DFT results

Q: What does PBEsol+DMFT give for B2 ruthenium aluminide [Pm-3m, #221] ((110) biaxial strain, ε = -1.6%)?
A: The largest lasting magnetic moment of any d shell in the paramagnetic regime is 0.132 Bohr magnetons, the largest instantaneous d-shell magnetic moment is 1.398 Bohr magnetons and the mass enhancement m*/m is 1.193.

Q: What does r2SCAN+D3(BJ) give for monoclinic Sn4NbS8Se2 [C2/m, #12]?
A: The crystallographic density Dx is 4.693 g/cm^3, the mean nearest-neighbour distance is 2.548 angstrom, the cell parameter a is 22.75 angstrom, the unit cell dimension b is 3.620 angstrom, the unit-cell parameter c is 8.782 angstrom and the β (conventional cell) is 106.0 deg.

Task: estimate the HSE06 hybrid DFT result for alpha-NbO2 [I41/a] (at 1.5 GPa).
Answer: softest optical mode frequency at q = 0 (negative if unstable) 74.54 cm⁻¹

Task: estimate the DFT (PBEsol) result for Co2PdPt2 [C2/m].
Answer: N(E) within ~0.2 eV of EF 1.043 states/eV per atom, spin polarization ratio near the Fermi energy -58.90 % and largest local magnetic moment (spin contribution) 1.895 Bohr magnetons

Task: estimate the N12 result for trigonal BeHg5S3Se3 [P3m1, #156].
Answer: V/N 25.5 Å³/atom

Task: estimate the r2SCAN meta-GGA result for orthorhombic WV2Ti [Immm, #71] ((100) biaxial strain, ε = -2%).
Answer: N(E) within ~0.2 eV of EF 1.300 states/eV per atom, mean magnitude of the group velocity on the Fermi surface 3.160 10⁵ m/s, elastic strain energy 11.60 meV/atom and average in-plane stress (tensile positive) -6.186 GPa

Q: What does r2SCAN meta-GGA give for Ca2LaYMg4Si4 [C2/m]?
A: The mean bond length between the Mg site and its 3 nearest neighbours is 2.662 angstrom.

Q: What does r2SCAN meta-GGA give for cubic molybdenum disulfide (MoS2) [Pa-3, #205] (under an applied pressure of 2 GPa)?
A: The total magnetic moment per atom is 0.67 μB per atom.

Q: What does DD-r2SCANH give for rhombohedral Ti2SnSrO6 [R3, #146] (lattice fixed to that of SrSnHf2O6)?
A: The calculated minimum vertical band gap is 3.123 eV.

Q: What does r2SCAN meta-GGA give for hexagonal PdTiGe [P-62m, #189] (under uniaxial strain of -1% in the [1-100] direction)?
A: The V/N is 15.5 Å³/atom.
As measured, unstrained PdTiGe (P-62m) has a volume of 15.52 Å³/atom (293 K, diffraction).

Task: estimate the PBEsol+SOC result for hexagonal lutetium chloride (LuCl3) [P63/m, #176].
Answer: calculated minimum vertical band gap 3.682 eV

Task: estimate the r2SCAN meta-GGA result for La2ScAlO6 [R-3].
Answer: median optical transition energy 8.961 eV

Task: estimate the r2SCAN meta-GGA result for tetragonal In2PdMg5 [I4/mmm, #139] ((001) biaxial strain, ε = +1%).
Answer: elastic strain energy 1.197 meV/atom and average in-plane stress (tensile positive) 0.945 GPa

Task: estimate the DFT-LDA result for Co4Rh5Zn [P4/mmm].
Answer: N(E) within ~0.2 eV of EF 1.608 states/eV per atom, spin polarization ratio near the Fermi energy -6.07 % and largest local magnetic moment (spin contribution) 1.636 Bohr magnetons

Q: What does r2SCAN meta-GGA give for orthorhombic NiPt2 [Immm, #71] (spin-paired calculation)?
A: The cell parameter a is 2.716 angstrom, the unit cell dimension b is 3.656 angstrom, the unit-cell parameter c is 8.366 angstrom, the crystallographic density Dx is 17.95 g/cm^3 and the mean nearest-neighbour distance is 2.642 angstrom.

Q: What does AM05 give for monoclinic Pt3Co [C2/m, #12] (AFM ↑↓↑↓)?
A: The N(E) within ~0.4 eV of EF is 1.521 states/eV per atom, the largest local magnetic moment (spin contribution) is 1.726 Bohr magnetons and the E − E(parallel-spin start) is 229.3 meV per Co atom.
In experiments on Pt3Co (Cu3Au type, Pm-3m), the ordered moment is 1.64 μB (for Co, atomically ordered).

Task: estimate the Stillinger-Weber (force field) result for triclinic HgZn4SeTe4 [P1, #1] ((001) biaxial strain, ε = +1.6%).
Answer: V/N 28.6 Å³/atom

Q: What does r2SCAN meta-GGA give for rhombohedral Sr4O3 [R-3m, #166] (under an applied pressure of 4 GPa)?
A: The V/N is 20.1 Å³/atom.

Q: What does PET-OMAD-S (machine-learned potential) give for Al5PAs3Sb [Imm2] (on the lattice of Ga5PAs3Sb)?
A: The bulk elastic modulus is 70 GPa.

Task: estimate the rVV10 result for C3H5I5NNb [Pna21].
Answer: V/N 23.3 Å³/atom

Q: What does mBEEF give for orthorhombic AgMo [Pmma, #51]?
A: The N(E) within ~0.2 eV of EF is 0.764 states/eV per atom and the mean magnitude of the group velocity on the Fermi surface is 4.040 10⁵ m/s.

Q: What does DFT (PBEsol) give for rhombohedral AlBP2 [R3m, #160] (lattice fixed to that of AlBAs2)?
A: The C33 is 179.5 GPa, the C44 is 53.36 GPa, the Voigt-Reuss-Hill Poisson ratio ν_VRH is 0.136, the aggregate compressional wave velocity VP is 7.718 km s⁻¹, the speed of sound (shear waves, polycrystal) is 5.009 km s⁻¹ and the Debye characteristic temperature from elastic data is 623.0 K.

Task: estimate the PET-OMat-S (machine-learned potential) result for Pd8CuAuIn6 [I4/mmm] (-0.5% uniaxial strain along [100]).
Answer: V/N 17.3 Å³/atom

Task: estimate the mBJ result for CdZnTe2 [Pna21] (-3.6% uniaxial strain along [001], other dimensions held).
Answer: calculated band gap Eg 2.13 eV

Task: estimate the SCAN+rVV10 result for Pb2SeS [P-4m2].
Answer: V/N 37.1 Å³/atom

Q: What does SevenNet-l3i5+D3(BJ) (machine-learned potential) give for trigonal AlSiO3 [P-31m, #162]?
A: The softest optical mode frequency at q = 0 (negative if unstable) is 230.3 cm⁻¹.

Q: What does HSE06 hybrid DFT give for InGaP2 [R3m] (R3m order with 38% unlike pairs)?
A: The calculated band gap Eg is 1.55 eV.
Measurements on Ga0.5In0.5P (alloy, F-43m) find a band gap of 1.9 eV (298 K, direct, random alloy (disordered Ga/In)).

Q: What does r2SCAN+D3(BJ) give for hexagonal close-packed argon (remark: doubtful: two programs disagree under rVV10)?
A: The V/N is 37.1 Å³/atom.

Q: What does rVV10 give for rhombohedral RhCu2Br6 [R-3, #148] (remark: doubtful)?
A: The unit-cell parameter c is 17.62 angstrom.

Task: estimate the r2SCAN meta-GGA result for orthorhombic Pd3Pt2CoMn2 [Amm2, #38] (under an applied pressure of 20 GPa).
Answer: N(E) within ~0.2 eV of EF 0.485 states/eV per atom, spin polarization ratio near the Fermi energy -11.96 % and largest local magnetic moment (spin contribution) 3.818 Bohr magnetons

Q: What does PET-OMat-S (machine-learned potential) give for monoclinic In8Rh4Ru2SrBa [P2/m, #10] (remark: without LO-TO splitting)?
A: The maximum zone-center phonon frequency (no LO-TO splitting) is 199 cm⁻¹.

Q: What does DFT (PBEsol) give for monoclinic Mo4ZrHfO16 [Pm, #6] ((001) in-plane biaxial strain of +1.6%, no out-of-plane cell relaxation)?
A: The elastic strain energy is 2.981 meV/atom and the average in-plane stress (tensile positive) is 1.965 GPa.